When TaScO4 (I-4m2, tetragonal) (under uniaxial strain of -0.75% in the [001] direction) is calculated with DFT (LDA) (remark: without LO-TO splitting), the highest zone-center phonon is 696 cm-1.

We ran PET-MAD-S 1.6 (machine-learned potential) on matlockite-type BaFCl (P4/nmm, tetragonal) ([001], [110] shear strain component = +1.2%) (remark: without LO-TO splitting) and found that its highest zone-center phonon is 277 cm-1.

We ran DFT (PBEsol) on ordered Ba0.2Sr0.2Ca0.6Te (Cm, monoclinic) and found that its static dielectric constant is 13.

We ran DFT (PBEsol) on Sn4SSeTe2 (Pmm2) (remark: without LO-TO splitting) and found that its highest zone-center phonon is 160 cm-1.

When Li2SOH2 (Pmn21) is calculated with N12, the bulk modulus is 34 GPa.

We ran DFT (PBEsol) on SnCSi3 (Cm, monoclinic) and found that its volume is 18 Å³/atom.

We ran DFT (PBEsol) on AlNbTi6C4 (P-6m2, hexagonal) and found that its volume is 13 Å³/atom.

We ran DFT (r2SCAN) on YBiO2F2 (P-4m2) and found that its formation energy is -3.0 eV/atom.

When B2 RhMn is calculated with PBEsol+DMFT, the largest lasting moment of a d shell in the paramagnet is 3.803 μB and the largest instantaneous moment of a d shell is 3.931 μB.

We ran hybrid DFT (HSE06) on Ag3Na3Sb2 (R-3m, rhombohedral) and found that its calculated band gap is 0.8 eV.

We ran DFT (PBEsol) on Cd7Se5Te2 (R3m, rhombohedral) and found that its volume is 30 Å³/atom.

When ordered AuGe0.5Si0.5S2 (Fmm2, orthorhombic) is calculated with SCAN, the calculated smallest direct gap is 1.149 eV.

When InSc2Te (R3m, rhombohedral) (using the Sc2InSe cell parameters) is calculated with hybrid DFT (HSE06) (remark: doubtful), the mean Fermi velocity is 3.817 10⁵ m/s.

We ran DFT (PBEsol) on Cd5MgSe4Te2 (P3m1, trigonal) (remark: without LO-TO splitting) and found that its highest zone-center phonon is 257 cm-1.

We ran DFT (r2SCAN) on ordered MgAg2SiSe0.5S3.5 (Pm, monoclinic) and found that its static dielectric constant is 8.

We ran CHGNet 0.3.0+D3(BJ) (machine-learned potential) on YInO3 (Pnma) (+3% biaxial strain in the (001) plane) and found that its volume is 13 Å³/atom. When unstrained YInO3 (P63cm) is measured, the volume is 13.86 Å³/atom (diffraction).

We ran vdW-DF-cx on ordered BaGaTa0.5Nb0.5O5 (P-1, triclinic) and found that its hole mass (harmonic mean over directions) is 2.386 m_e.

When Mg4Se3Te (Cm) is calculated with TPSS (remark: doubtful: it includes the strain energy of another functional's geometry), the formation energy is -1.2 eV/atom.

When anatase TiO2 (I41/amd) (-0.75% uniaxial strain along [100]) is calculated with DFT (r2SCAN), the lattice constant c is 9.628 Å, the density is 3.884 g/cm³, the mean distance to the nearest neighbour is 1.927 Å, the shortest distance from Ti to its first shell of neighbours is 1.922 Å, the longest distance from Ti to its first shell of neighbours is 2.000 Å and the mean transverse strain is 0.301 %. In experiments on unstrained TiO2 (anatase, I41/amd), a = 3.78, c = 9.51 Å (300 K) and the density is 3.9 g/cm³ (specific gravity).

When Sn4Ge2Si3C3 (Cm, monoclinic) is calculated with DFT (LDA) (remark: doubtful: it includes the strain energy of another functional's geometry), the formation energy is 0.7 eV/atom.

We ran DFT (PBEsol) on ordered RbSi0.5Ge0.5H3 (Pm, monoclinic) and found that its formation energy is -0.2 eV/atom.

When monoclinic Ga2Se3 is calculated with DFT (r2SCAN), the lowest optical phonon at the zone centre (negative if imaginary) is 55.57 cm⁻¹, the mean electronic relative permittivity is 6.960 and the long-wavelength refractive index (mean over directions) is 2.638. As measured, Ga2Se3 (F-43m) has a refractive index of 2.7 (Wemple-DiDomenico fit to the index from reflectance below the gap). As measured, Ga2Se3 (phase not stated) has an electronic permittivity of 8.9.

When GaAg2BSe3S (P1, triclinic) is calculated with PET-OMAD-S (machine-learned potential), the volume is 20 Å³/atom.

We ran DFT (PBEsol) on V2Mg3O8 (Cmce, orthorhombic) (-1% equibiaxial strain in (001)) and found that its volume is 11 Å³/atom.